| Crystal | Symmetry | Functional | Remark | Result | experiment |
|---|---|---|---|---|---|
| CdAl₂O₄ | I4̄ | r²SCAN, of the electrons alone, at long wavelengths | - | refr. index 1.726; linear birefringence 0.022 | - |
| CdBi₂Se | R3̄m | r²SCAN+rVV10 | - | volume per atom 32.5 Å3/atom | - |
| K₂Au | Fd3̄m | PBE | - | D_calc 2.96 g/cm3; energy relative to competing phases 16 meV per atom; cohesive energy per atom 1.79 eV per atom; density of states at the Fermi level 0.39 per eV per atom | - |
| K₃PtH₆ | I4/mmm | r2SCAN | - | net magnetic moment μ 0.00 μ_B/atom | - |
| Ge₃As₂Te₃ | R3m | r2SCAN | - | E_f 0.01 eV per atom | - |
| TcSiP | Cmc21 | r2SCAN | - | E_f -0.51 eV per atom | - |
| Hg₂GeO₄ | Fddd | G0W0 with spin-orbit coupling | - | calculated VBM–CBM gap 2.66 eV | - |
| RbInAl₂Te₄ | I422 | r²SCAN+rVV10 | without LO-TO splitting | ω_max(Γ) 340 cm^-1 | - |
| NaBa₂IO₆ | Fm3̄m | r²SCAN+rVV10 | - | D_calc 6.05 g/cm3; energy relative to competing phases -87 meV per atom; cohesive energy per atom 4.50 eV per atom | - |
| antiperovskite Ca3PbO | Pm-3m | r2SCAN | - | volume per atom 22.6 Å3/atom | volume 22.77 Å³/atom (diffraction) |
| LiSbO₃ | R3c | G0W0 with spin-orbit coupling | - | calculated VBM–CBM gap 4.44 eV | - |
| Zr₅Pb₃P | P6₃/mcm | a learned potential, Reuss's bound at 300 K, on a structure that the potential relaxed and DFT didn't | - | KR (300 K, MLIP) 109.3 GPa | - |